InGaAsSb (P3m1), (11-20) surface, 4.3 Å film; LDA; ionization potential: 5.39 eV
trigonal FeCoPtNi₉ (#156); PBE; magnetic moment: 0.88 μB/atom
Ba2IrO4 (I4/mmm), neutral O vacancy (next to 2 Ir), 35-atom cell, from the pure elements; r²SCAN+D3(BJ)-ATM; formation energy: 3.53 eV
hexagonal NbMoSe₂Te₂ (#187), antimony at the niobium position (Sb_Nb), site fraction 1/4; r²SCAN+rVV10 (remark: doubtful); density of states within about 0.4 eV of the Fermi level: 0.297 states/eV per atom
rhombohedral silver cobaltite (#166), (112̄0)-oriented surface, 7.1-Å-thick slab; LDA; work function: 4.90 eV
wurtzite GaN (P63mc), (10-10) surface, 11.2 Å film; PBE+D4; calculated band gap: 1.44 eV [experiment: bulk GaN (wurtzite, P63mc): band gap 3.51 eV (2 K)]
trigonal InAlPSb (#156); PBE+D3(BJ); density of states within about 0.2 eV of the Fermi level: 0.074 states/eV per atom
orthorhombic In₃GaSbP₃ (#38); WC (remark: doubtful: it includes the strain energy of another functional's geometry); energy of mixing from In3GaSb4 and In3GaP4 in the Amm2 structure: 15.26 meV/atom
tetragonal Ba₆SnSiO₁₀ (#121); LDA (remark: doubtful: it includes the strain energy of another functional's geometry); formation energy: -2.90 eV/atom
tetragonal GeSc₂Te₂S₂ (#119); PBE (remark: doubtful: it includes the strain energy of another functional's geometry); energy of mixing from GeSc2Te4 and GeSc2S4 in the I-4m2 structure: 123.5 meV/atom
Ti3CN2 (P21/m), (100) surface, 10.5 Å film; PBE; density of states within about 0.2 eV of the Fermi level: 0.411 states/eV per atom
Ge3Si3N8 (P-6), neutral Ge-on-Si antisite, 28-atom cell, from the pure elements; revPBE+D3(BJ) (remark: doubtful: it includes the strain energy of another functional's geometry); formation energy: 2.60 eV
monoclinic GeSi₁₁ (#8), neutral silicon-site vacancy (V_Si) (site 1 of 11), 36-site supercell; LDA (remark: doubtful); net spin moment of the cell: 0.250 μB; largest spin moment on one atom: 0.048 μB
hexagonal aluminium diboride (#191); rev-vdW-DF2 (remark: doubtful: it includes the strain energy of another functional's geometry); formation energy: -0.05 eV/atom [experiment: formation enthalpy -66.94 kJ/mol (298 K)]
anatase HfO2 (I41/amd), (100) surface, 6.0 Å film; PBEsol; mean distance to the nearest neighbour: 1.975 Å; distance between the film's outermost nuclei: 4.656 Å; shortest distance between two atoms: 1.918 Å
monoclinic Al₃As₃N₈ (#6), neutral hydrogen interstitial (Hᵢ), supercell size: 28 atoms, reference: pure elements; PBE; formation energy: -0.96 eV
rock-salt columbium carbide (#225), (001)-oriented surface, 11.1-Å-thick slab; LDA+SOC; work function: 4.06 eV [experiment: NbC (Fm-3m): work function 3.8 eV]
Pd4SnPbGe2 (Cc); PET-OMAD-S (machine-learned potential); transverse speed of sound in a polycrystal: 1.891 km/s; elastic Debye temperature: 242.7 K
w-boron nitride, (112̄0)-oriented surface, 5.1-Å-thick slab; PBE; mean distance to the nearest neighbour: 1.467 Å; distance between the film's outermost nuclei: 3.732 Å; shortest distance between two atoms: 1.421 Å
rhombohedral iron palladium (#166), (112̄0)-oriented surface, 4.0-Å-thick slab; PBEsol; work function: 4.63 eV
tetragonal titanium disulphide (#141), neutral sulfur-site vacancy (V_S), 24-site supercell; PBEsol; calculated gap between filled and empty levels: 0.000 eV
monoclinic LaYNb₂O₈ (#5); PBEsol; formation energy: -3.27 eV/atom
trigonal InGaAlP₃ (#156); PBEsol (remark: doubtful); static dielectric constant: 12.5
rock-salt lead monoselenide (#225), (001)-oriented surface, 12.4-Å-thick slab; HSE06; electron affinity: 3.25 eV [experiment: PbSe (Fm-3m): electron affinity 4.2 eV]
PtZrSnSe₆, bismuth at the tin position (Bi_Sn) in a sheet, site fraction 1/4; PBEsol; lattice constant a: 6.454 Å; height between the outermost atoms: 3.171 Å; mean distance from the doped site to its 6 nearest neighbours: 2.894 Å; change in area per atom: 0.837 %
orthorhombic CuInPI (#24), neutral copper-site vacancy (V_Cu), supercell size: 32 atoms, reference: pure elements; PBE (remark: doubtful: it includes the strain energy of another functional's geometry); formation energy: 0.45 eV
GaBNAs (Pmn21); r2SCAN; volume: 12.7 Å³/atom
alpha-CdSO4 (Pmn21), (100) surface, 13.0 Å film; r²SCAN+rVV10; surface energy: 0.64 J/m2
cubic elemental iron (#225), (111)-oriented surface, 5.9-Å-thick slab; PBE (remark: doubtful); density of states within about 0.2 eV of the Fermi level: 1.636 states/eV per atom
W2MoS3O6 (Cmmm); PBEsol; density: 4.992 g/cm³; mean distance to the nearest neighbour: 2.008 Å; lattice constant a: 8.485 Å; lattice constant b: 12.41 Å; lattice constant c: 4.145 Å; mean distance from O to its 2 nearest neighbours: 1.957 Å
orthorhombic PtNiSi₂ (#31), (100)-oriented surface, 7.0-Å-thick slab; LDA; mean distance to the nearest neighbour: 2.288 Å; distance between the film's outermost nuclei: 5.261 Å; shortest distance between two atoms: 2.214 Å
antifluorite dilithium sulfide (#225); PBE; volume: 15.4 Å³/atom [experiment: volume 15.62 Å³/atom (diffraction)]